[LDA] Th2N2S [I4/mmm] (remark: doubtful): electron band mass = 0.40 m_e
[PBE] Pb6S3SeTe2 [C2/m], under biaxial strain of -0.5% in the (100) plane (remark: doubtful): electron band mass = 0.15 m_e
[revTPSS] γ-TiAl [P4/mmm], -1% axial strain in the [100] direction: DOS within ~0.2 eV of E_F = 0.858 states/eV per atom, average Fermi velocity = 3.839 10⁵ m/s, ΔE vs. the undeformed cell = 1.158 meV atom⁻¹, uniaxial tensile stress (negative in compression) = -1.864 GPa
[PET-OMAD-S (machine-learned potential)] Si5Ge4Sn [R3m], +1.6% biaxial strain in the (0001) plane: ΔE vs. the undeformed cell = 5.302 meV atom⁻¹, mean in-plane stress σ_∥ (positive = tensile) = 2.335 GPa
[PW91] RbSnBr3 [Pm-3m], at a pressure of 2 GPa: volume = 37 Å3/atom
[PBEsol] In2GaAs3 [Imm2]: minimum optical phonon frequency ω_min at the Γ point (imaginary modes negative) = 52.55 cm^-1
[PBEsol] Pb4SnS4Te [R3m], +3% axial strain in the [010] direction: unit-cell parameter c = 51.07 Å, theoretical density = 7.420 g/cm³, average distance from each atom to its closest neighbor = 2.940 Å, min. S–1NN distance = 2.847 Å, largest S–ligand distance in the first coordination shell = 2.989 Å, average strain perpendicular to the loading direction = -1.008 %
[PBEsol] Ti3SiO8 [C2/m]: calculated smallest valence-to-conduction band gap at the same k-point = 1.447 eV
[PBE] Na2O [Pnma], +3% axial strain in the [100] direction: electron band mass = 0.29 m_e
[LDA] SiC [R-3m]: DOS within ~0.2 eV of E_F = 0.139 states/eV per atom
[PBEsol] cubic CsSnBr3 [Pm-3m], -1.2% biaxial strain in the (111) plane (remark: doubtful: the gap is so narrow that the bands may be crossed or inverted): calculated E_gap = 0.1 eV
[PBEsol] HfZr2TiO8 [P-42m], +0.75% axial strain in the [001] direction: ΔE vs. the undeformed cell = 0.514 meV atom⁻¹, uniaxial tensile stress (negative in compression) = 2.302 GPa
[r²SCAN+rVV10] ThGeO4 [I41/amd], -2% uniaxial strain along [100]: volume = 14 Å3/atom; vs experiment: unstrained ThGeO4 (I41/amd): volume = 14.24 Å³/atom (diffraction)
[PBE] hexagonal GaP, -1.2% axial strain in the [11-20] direction: ΔE vs. the undeformed cell = 1.274 meV atom⁻¹, uniaxial tensile stress (negative in compression) = -1.645 GPa
[PBEsol] HfNbCN [R3m]: product of resistivity and electron mean free path in the ab plane = 7.705 10⁻¹⁶ Ω m², c-axis resistivity scaling figure of merit (ρ_0λ) = 13.41 10⁻¹⁶ Ω m²
[PBE] HfNiGe [P4/nmm]: volume = 16 Å3/atom
[GW (G0W0 from PBE)] WMoS3Se [P3m1], +3% biaxial (0001) strain at constant perpendicular cell length: calculated E_gap = 1.0 eV
[r2SCAN] ordered GaP0.5As0.5 [Pmn21]: orientationally averaged effective hole mass (harmonic average) = 0.193 m_e
[PBEsol] Zr2CS MAX phase [P63/mmc], under biaxial strain of +1.2% in the (11-20) plane: volume = 15 Å3/atom; vs experiment: unstrained Zr2CS (P63/mmc): volume = 15.12 Å³/atom (diffraction)
[PBE] HfSn3O8 [Pmmm], under +2.25% shear between [100] and [001] (remark: doubtful: the differences between the cells may be largely numerical noise or rounding): electron band mass = 0.24 m_e
[r²SCAN+D4] In4SeS3 [P1], +1.5% biaxial strain in the (001) plane: orientationally averaged effective hole mass (harmonic average) = 0.409 m_e
[HSE06] VMoO5 [Amm2]: calculated E_gap = 0.0 eV; vs experiment: VMoO5 (P4/n): band gap = 1.6 eV (photoacoustic spectroscopy)
[SevenNet-l3i5 (machine-learned potential)] Nb2O5 [Cmmm], +1.2% axial strain in the [100] direction: volume = 14 Å3/atom; vs experiment: unstrained Nb2O5 (C2/c): volume = 11.91 Å³/atom (diffraction)
[PBE] Ta5NbN6 [Cm], +1% biaxial strain in the (010) plane: calculated E_gap = 0.0 eV